Computed values

## half-Heusler TiCoSb
PBEsol results
remark: without LO-TO splitting
highest zone-center phonon: 264 cm⁻¹
lab value: highest zone-centre phonon 264 cm⁻¹ (half-Heusler, 300 K, Raman spectroscopy)

## Mn2NiSn (P4/mmm)
HSE06 results
remark: without LO-TO splitting
highest zone-center phonon: 227 cm⁻¹

## tetragonal MoAu8 (I4/mmm, no. 139)
SevenNet-0 (machine-learned potential) results
remark: without LO-TO splitting
highest zone-center phonon: 116 cm⁻¹

## orthorhombic Ga3AlPBi3 (Pmm2, no. 25)
PBEsol results
remark: without LO-TO splitting
highest zone-center phonon: 344 cm⁻¹

## orthorhombic CuCd2GaTe4 (Pmn2_1, no. 31)
PET-OMat-S (machine-learned potential) results
remark: without LO-TO splitting
highest zone-center phonon: 192 cm⁻¹

## tetragonal MgIn2GeN4 (I-42m, no. 121)
PET-OMat-S (machine-learned potential) results
remark: without LO-TO splitting
highest zone-center phonon: 648 cm⁻¹

## BaIn6Si2 (P4/mmm)
PBEsol results
remark: without LO-TO splitting
highest zone-center phonon: 389 cm⁻¹

## monoclinic Pb3CdSeTe3 (Cm, no. 8)
PET-OMat-S (machine-learned potential) results
remark: without LO-TO splitting
highest zone-center phonon: 122 cm⁻¹

## InBi (P4/nmm), +1.5% biaxial strain in the (100) plane
PBEsol results
remark: without LO-TO splitting
highest zone-center phonon: 119 cm⁻¹

## tetragonal KZnBi (P4/nmm, no. 129)
optB88-vdW results
remark: without LO-TO splitting
highest zone-center phonon: 134 cm⁻¹

## trigonal Sr3NbFe2Se9 (P-3m1, no. 164)
PBEsol results
remark: without LO-TO splitting
highest zone-center phonon: 263 cm⁻¹

## gamma-ZrH, +1.6% biaxial strain in the (001) plane
PET-MAD-S 1.6 (machine-learned potential) results
remark: without LO-TO splitting
highest zone-center phonon: 1401 cm⁻¹

## tetragonal Cs2CuAuCl6 (I4/mmm, no. 139)
GAM results
remark: without LO-TO splitting
highest zone-center phonon: 344 cm⁻¹

## rhombohedral GdYAs2 (R-3m, no. 166)
PET-OMat-S (machine-learned potential) results
remark: without LO-TO splitting
highest zone-center phonon: 181 cm⁻¹

## Sc4IrCo (P4/mmm)
PBEsol results
remark: without LO-TO splitting
highest zone-center phonon: 265 cm⁻¹

## rhombohedral LaHI2 (R3m, no. 160)
rVV10 results
remark: without LO-TO splitting
highest zone-center phonon: 870 cm⁻¹

## Zn6SSe2Te3 (Pmm2)
PET-OMAD-S (machine-learned potential) results
remark: without LO-TO splitting
highest zone-center phonon: 290 cm⁻¹

## rhombohedral In6GaAs7 (R3, no. 146)
PBEsol results
remark: without LO-TO splitting
highest zone-center phonon: 238 cm⁻¹

## rhombohedral Mg2AuZn3 (R-3m, no. 166)
PET-OMat-S (machine-learned potential) results
remark: without LO-TO splitting
highest zone-center phonon: 265 cm⁻¹

## cubic Ca2BiTaO6 (Fm-3m, no. 225)
MACE-MPA-0 (machine-learned potential) results
remark: without LO-TO splitting
highest zone-center phonon: 820 cm⁻¹

## triclinic C12H4N2Se2 (P-1, no. 2)
rVV10 results
remark: without LO-TO splitting
highest zone-center phonon: 3187 cm⁻¹

## rhombohedral Cd2Zn5S7 (R3m, no. 160)
Stillinger-Weber (force field) results
remark: without LO-TO splitting
highest zone-center phonon: 460 cm⁻¹

## PtPd6Cd (P4/mmm)
PET-OMat-S (machine-learned potential) results
remark: without LO-TO splitting
highest zone-center phonon: 198 cm⁻¹

## trigonal MgSnF6 (P312, no. 149)
PBEsol results
remark: without LO-TO splitting
highest zone-center phonon: 585 cm⁻¹